Computed values

formula  space group  case  method  remark  result  experimental value
ordered In0.5Al0.5Sb  No. 160  -  PET-MAD-S 1.6 (machine-learned potential)  -  relative energy E_rel (reference: Cm structure) -232.8 meV/atom  -
O6 Sr2 Ti1 Zr1  No. 38  -  DFT-PBE  doubtful  harmonic mean of the directional hole effective masses 1.376 mₑ  -
Be1 Cd1 Se2 Te2 Zn2  No. 35  -  SevenNet-0+D3(BJ) (machine-learned potential)  -  V/N 25.0 Å³/atom  -
Li2TaVO6  R3  on the lattice of Li2TaNbO6  DFT-PBEsol  -  calculated E_gap 2.42 eV  -
CdI2-type platinum diselenide  -  -  DFT (LDA)  -  V/N 19.2 Å³/atom  volume = 20.18 Å³/atom (diffraction)
Cu1 Sc1 Te2  No. 156  -  DFT-PBE  doubtful: the gap is so narrow that the bands may be inverted  harmonic mean of the directional hole effective masses 0.210 mₑ  -
Eu3 Pd5 Si1  No. 74  -  PBE+U  -  a 7.684 Å; unit cell dimension b 13.11 Å; length of lattice vector c 7.644 Å  -
AlBN2  P3m1  -  PET-OMAD-S (machine-learned potential)  -  V/N 8.2 Å³/atom  -